DFT results

HfPdZn4 [P4/mmm] by N12 => mean atomic volume 15.2 Å^3/atom
rhombohedral InCdPSe [R3m] by r2SCAN => mean atomic volume 27.2 Å^3/atom
monoclinic SnCdAg2STe3 [Cm] by PET-OMat-S (machine-learned potential) => mean atomic volume 32.2 Å^3/atom
tetragonal CuLiPd6Pt4 [I4/mmm] by HSE06 => mean atomic volume 14.4 Å^3/atom
monoclinic Si3C2 [Cm] by MEAM (force field) (remark: doubtful: it relaxed to a cell whose proportions differ from the given one's by over 8%) => mean atomic volume 11.9 Å^3/atom
orthorhombic silver hexathiohypodiphosphate (Ag2PS3) [Imm2] by HSEsol => mean atomic volume 20.7 Å^3/atom [measured: Ag2PS3 (P212121): volume 20.21 Å³/atom (diffraction)]
tetragonal AuTi2 [I4/mcm] by EAM (force field) => mean atomic volume 19.0 Å^3/atom
orthorhombic HgCaBaSb2 [Cmc2_1] by r2SCAN => mean atomic volume 33.3 Å^3/atom
tetragonal Al4V2Hf [I4/mmm] by HSE06 => mean atomic volume 15.5 Å^3/atom
rhombohedral In4ZnMgO8 [R3m] by r2SCAN => mean atomic volume 12.6 Å^3/atom
tetragonal Al3In2P5 [I-4m2], 3 GPa by GFN1-xTB (tight binding) => mean atomic volume 22.5 Å^3/atom
monoclinic NbZrSe4 [P2/m] by r2SCAN+rVV10 => mean atomic volume 23.6 Å^3/atom